First-principles data

Formula; Space group; System; Functional; Remark; CBM effective mass [m_e]; measured
monoclinic TaNb2VO10; Pm; -1% uniaxial strain along [010]; GGA-PBEsol; -; 1.66; -
monoclinic ordered Cd0.75Zn0.25Se; Cm; -1% biaxial strain in the (010) plane; GGA-PBEsol; -; 0.06; -
tetragonal Al3AsSb2; I-4m2; -; WC; -; 0.12; -
InGaP2; P-4m2; on the lattice of InAlP2; r²SCAN; -; 0.11; InGaP2 (alloy, F-43m): electron mass = 0.092 m_e (film, optically detected cyclotron resonance)
monoclinic GaB2N2As; Cm; +2.4% biaxial strain in the (001) plane; LDA; doubtful; 0.36; -
trigonal ordered In0.5Al0.25Ga0.25S0.25Se0.75; P3m1; +1.6% uniaxial strain along [1-100], other dimensions held; LDA; -; 0.10; -
trigonal GaAl2N3; P3m1; -; GGA-PBE; -; 0.23; -
NaAgCl2; P-3m1; -2.25% biaxial strain in the (0001) plane; LDA; -; 0.37; -
rhombohedral HfSi6C7; R3m; -; GFN1-xTB (tight binding); doubtful; 8.81; -
orthorhombic KAuZrS3; Cmcm; -; LAK; doubtful; 0.86; -
tetragonal ordered Sn0.5Si0.5O2; I-4; -; GGA-PBEsol; -; 0.60; -
hexagonal lithium indium oxide (LiInO2); P6_3/mmc; -; vdW-DF-C09; -; 0.30; -
tetragonal Ba2SnTiO6; P4/mmm; at 4 GPa; r²SCAN; doubtful; 0.71; -
orthorhombic InSnBr3; Pnma; -; GGA-PBE; -; 0.33; -
InAlPAs; R3m; -0.5% biaxial strain in the (0001) plane; r²SCAN; -; 0.33; -
rhombohedral ordered In0.2Al0.8P0.4As0.6; R3m; +1% uniaxial strain along [0001]; GGA-PBEsol; -; 0.33; -